Computed values

Within r2SCAN, NiAu₂Cu (space group C2/m) (external pressure of 3 GPa) (remark: doubtful) is found to have an average DOS within approximately ±0.2 eV of the Fermi level of 0.527 states/eV per atom. Within PBEsol, cubic CaTiO₃ (space group Pm3̄m) is found to have a V/N of 11.4 A^3/atom. When CaTiO3 (Pnma) is measured, the volume is 11.17 Å³/atom (diffraction). Within PBE+U, Co5AgF12 (space group Cmmm) is found to have a lattice constant a of 6.755 angstrom, a lattice parameter b of 6.780 angstrom and a lattice parameter c of 9.852 angstrom. Within PET-OMat-S (machine-learned potential), CSi₇ (space group Amm2) (-0.5% uniaxial strain parallel to [010]) is found to have an E(ε) − E(0) of 0.270 meV per atom and a uniaxial stress (tension positive) of -0.824 GPa. Within WC, GePSe₃ (space group C2/m) (lattice parameters set to SnPSe₃ values) is found to have a directionally averaged hole effective mass (harmonic mean) of 0.600 m0. HgTe (space group P63/mmc) was studied in MACE-MPA-0 (machine-learned potential), where its formation energy per atom equals 0.02 eV/atom. When HgTe (F-43m) is measured, the formation enthalpy is -7.6 kcal/mol (298 K). Within PBE, LiCa₄GaAs₄ (space group Cm) (+2.4% uniaxial strain parallel to [001]) (remark: without LO-TO splitting) is found to have a highest optical phonon frequency at Γ of 461 1/cm. Within PBEsol, Pt2Ni6GeSi7 (space group Pm) (-3% biaxial strain in the (001) plane, other dimensions held) is found to have an average DOS within approximately ±0.4 eV of the Fermi level of 0.303 states/eV per atom. Within WC, 2H-AlP (under +2.25% shear between [112̄0] and [0001]) is found to have a computed band gap of 1.80 eV. In experiments on unstrained AlP (F-43m), the band gap is 2.45 eV (300 K, indirect absorption edge). Os₂B₃C (space group Pmn2₁) was studied in PET-OMat-S (machine-learned potential) (remark: without LO-TO splitting), where its highest optical phonon frequency at Γ equals 898 1/cm. Within PBEsol+D3, LaAlO₃ (space group I4/mcm) (remark: doubtful: it includes the strain energy of another functional's geometry) is found to have an energy relative to the R3̄c phase of -0.50 meV per atom. SnTi₃S₈ (space group P4̄) was studied in PBEsol (remark: without LO-TO splitting), where its highest optical phonon frequency at Γ equals 444 1/cm. Within revPBE, wurtzite ZnTe is found to have a computed band gap of 1.09 eV. Experiment gives ZnTe (P63mc) a band gap of 2.3 eV (nanostructure, micro-photoluminescence of single nanowires at room temperature). Within r2SCAN, ordered Zr₀.₅Ti₀.₅O₂ (space group Pmmm) (-1% uniaxial strain parallel to [001]) (remark: doubtful) is found to have a conduction-band effective mass of 0.97 m0. HfSi₅C₅Sn (space group P3m1) was studied in rev-vdW-DF2, where its density equals 5.429 g/cm^3, its average nearest-neighbor distance ⟨d_NN⟩ equals 1.996 angstrom, its lattice constant a equals 3.109 angstrom, its lattice parameter c equals 18.19 angstrom and its average distance from the Hf site to the atoms in its nearest-neighbour shell equals 2.811 angstrom. Within PET-OMat-S (machine-learned potential), Au₂AgSn (space group P6̄m2) (remark: without LO-TO splitting) is found to have a highest optical phonon frequency at Γ of 155 1/cm.